We ran SevenNet-l3i5 (machine-learned potential) on tetragonal La2Y2Ge2O (I4/mmm) and found that its G_VRH is 27.11 GPa, its E_VRH is 73.49 GPa, its elastic constant C11 is 136.2 GPa, its elastic constant C12 is 66.56 GPa, its elastic constant C13 is 59.04 GPa and its elastic constant C33 is 122.4 GPa.

We ran HISS on triclinic AgZnInTe2Se (P1) (remark: doubtful) and found that its direction-averaged hole mass mh (harmonic mean) is 0.290 m_0.

When rhombohedral ordered In0.4Al0.6As0.2P0.8 (R3m) is calculated with PET-OMAD-S (machine-learned potential), the lowest optical phonon frequency at Γ (imaginary shown as negative) is 39.70 1/cm.

When NaAlSe2 (C2) (-1.2% uniaxial strain along [010]) is calculated with MACE-MPA-0 (machine-learned potential), the average volume per atom is 37 Å³ per atom. As measured, unstrained NaAlSe2 (C2/c) has a volume of 24.88 Å³/atom (diffraction).

We ran BEEF-vdW on CaTl2GeSe4 (I-42m) and found that its lowest optical phonon frequency at Γ (imaginary shown as negative) is 26.26 1/cm.

We ran OFR2 on Cu2AlBiO6 (R3) and found that its density of states within about 0.2 eV of the Fermi energy is 0.529 states/eV per atom, its spin polarization ratio near the Fermi energy is -97.31 % and its max. atomic spin moment ms is 0.640 μB.

We ran HISS on rock-salt InAs (Fm-3m) (-4.5% uniaxial strain along [110], other dimensions held) and found that its calculated bandgap energy is 0.0 eV. Measurements on unstrained InAs (phase not stated) find a band gap of 0.36 eV (300 K, thermal band gap).

We ran HISS on In3AlP2Sb2 (P3m1) and found that its bulk modulus B0 is 62 GPa.

When monoclinic Ag2CdGeS3Se (Cm) is calculated with r2SCAN, the CBM effective mass is 0.14 m_0.

We ran PBEsol+D3 on trigonal SrMg2AsP (P-3m1) (2/2 superlattice) and found that its calculated bandgap energy is 1.3 eV.

When cubic Pd2Al3Sn (Pn-3m) is calculated with HSE06, the formation energy is -0.6 eV per atom.

When hexagonal ordered GdNiGe0.5Si0.5 (P-6m2) is calculated with r2SCAN, the formation energy is -0.7 eV per atom.

When tetragonal AgScPbO4 (I-4) is calculated with WC (remark: doubtful: it relaxed to a cell whose proportions differ from the given one's by over 8%), the lowest optical phonon frequency at Γ (imaginary shown as negative) is 30.75 1/cm.

We ran PBEsol+DMFT on rhombohedral BaSrLaRuO6 (R3) (uniaxial strain ∥ [11-20]: -1.5%) (remark: not the ground state) and found that its largest local d moment surviving at long times in the paramagnet is 2.399 μB and its maximum instantaneous local moment of a d shell is 2.708 μB.

When BaGaSiF (P4/nmm) is calculated with PET-MAD-S 1.6 (machine-learned potential), the formation energy is -1.8 eV per atom.

We ran LDA on orthorhombic SiSe2 (Ibam) (at 0.5 GPa) and found that its calculated minimum direct energy gap is 1.631 eV.

When TaVGe (P-62m) is calculated with PBEsol, the magnetic moment is 0.3 μB/atom.

We ran PET-OMat-S (machine-learned potential) on MgZrIrAl (F-43m) and found that its G_VRH is 59.64 GPa, its E_VRH is 156.5 GPa, its elastic constant C11 is 181.3 GPa, its elastic constant C12 is 117.2 GPa, its elastic constant C44 is 90.27 GPa and its Poisson's ratio (Voigt–Reuss–Hill average) is 0.312.

When rhombohedral Ra2AsI (R-3m) (uniaxial strain ∥ [11-20]: -3%) is calculated with r2SCAN (remark: without LO-TO splitting), the ω_max(Γ) is 135 1/cm.

When NaGaSe2O8 (C2/m) (on the lattice of AgGaSe2O8) is calculated with HLE16, the orientationally averaged electronic relative permittivity εr,∞ is 2.630 and the static refractive index n(0) averaged over directions is 1.622.

When tetragonal Rh2ZnSi (P4/mmm) is calculated with PBEsol, the calculated bandgap energy is 0.0 eV.

When monoclinic ordered PbS0.25Se0.5Te0.25 (P2/m) (+1.6% biaxial strain parallel to (001), zero out-of-plane strain) is calculated with optB88-vdW, the calculated minimum direct energy gap is 0.504 eV.

We ran r2SCAN on monoclinic Hf5S (C2/m) and found that its density of states within about 0.2 eV of the Fermi energy is 0.889 states/eV per atom.

When monoclinic Pb3Zn3Te5Se (Cm) is calculated with rVV10, the average volume per atom is 34 Å³ per atom.